Calculated properties

[r²SCAN+rVV10] Ag2CdSnSe4 (Pc, #7): enthalpy of formation = -0.39 eV atom⁻¹; vs experiment: Ag2CdSnSe4 (orthorhombic, Cmc21): formation enthalpy -300.8 kJ/mol (298 K, EMF)
[r2SCAN] LiY2CuSe4 (P2_1/c, #14): enthalpy of formation = -1.66 eV atom⁻¹
[r2SCAN] AcMgNi4 (F-43m, #216): enthalpy of formation = -0.12 eV atom⁻¹
[HSE06] AcTaO4 (Pnma): enthalpy of formation = -3.35 eV atom⁻¹
[r2SCAN] ordered Hf0.5Zr0.5O2 (Cmmm, #65): enthalpy of formation = -3.72 eV atom⁻¹
[r²SCAN+rVV10] NaHg2AlTe4 (I-42m, #121): enthalpy of formation = -0.46 eV atom⁻¹
[r2SCAN] cuprous selenide (P42_12, #90): enthalpy of formation = -0.12 eV atom⁻¹; vs experiment: Cu2Se (P21/c): formation enthalpy -65.7 kJ/mol (powder, 298.15 K, EMF)
[r2SCAN] CsRbCa2HfNb2O10 (P21): enthalpy of formation = -3.07 eV atom⁻¹
[r²SCAN+rVV10] Cs2TiS3 (Cmcm, #63): enthalpy of formation = -1.66 eV atom⁻¹
[r²SCAN+rVV10] InAlBi2 (I-42d): enthalpy of formation = -0.01 eV atom⁻¹
[r2SCAN] Mg26Ti6O31 (Pm-3m, #221), NM calculation: enthalpy of formation = -2.86 eV atom⁻¹
[r²SCAN+U] Fe6Sb6O17 (P-4, #81): enthalpy of formation = -1.53 eV atom⁻¹
[r2SCAN] Hf4Cu3Bi (Cmcm), no spin: enthalpy of formation = -0.16 eV atom⁻¹
[r2SCAN] TiNi3 (P6_3/mmc, #194): enthalpy of formation = -0.46 eV atom⁻¹; vs experiment: TiNi3 (hexagonal, P63/mmc): formation enthalpy -33.5 kcal/mol (298 K)
[HSE06] PX-phase PTO: enthalpy of formation = -2.38 eV atom⁻¹; vs experiment: PbTiO3 (P4mm): formation enthalpy -1195 kJ/mol (298 K)
[r2SCAN] LaNiGa3 (Pmma, #51), NM calculation: enthalpy of formation = -0.56 eV atom⁻¹
[HSE06+D3] RhPdCu3Be5 (R3m): enthalpy of formation = -0.35 eV atom⁻¹
[r2SCAN] LuIrIn (P-62m, #189): enthalpy of formation = -0.78 eV atom⁻¹
[r²SCANh] Ag15B16AtO32 (P1, #1): enthalpy of formation = -1.63 eV atom⁻¹
[HSEsol] Al2WO6 (P4_2/mnm, #136): enthalpy of formation = -2.76 eV atom⁻¹
[r²SCAN+rVV10] KWS3 (P-1, #2), NM calculation: enthalpy of formation = -0.97 eV atom⁻¹
[r²SCAN+D4] GaGe2Si15Te2 (C2/m, #12): enthalpy of formation = -0.03 eV atom⁻¹
[r2SCAN] ScCo2Sb (Fm-3m, #225): enthalpy of formation = -0.42 eV atom⁻¹
[r2SCAN] LuRh2Cd2 (I4/mmm): enthalpy of formation = -0.50 eV atom⁻¹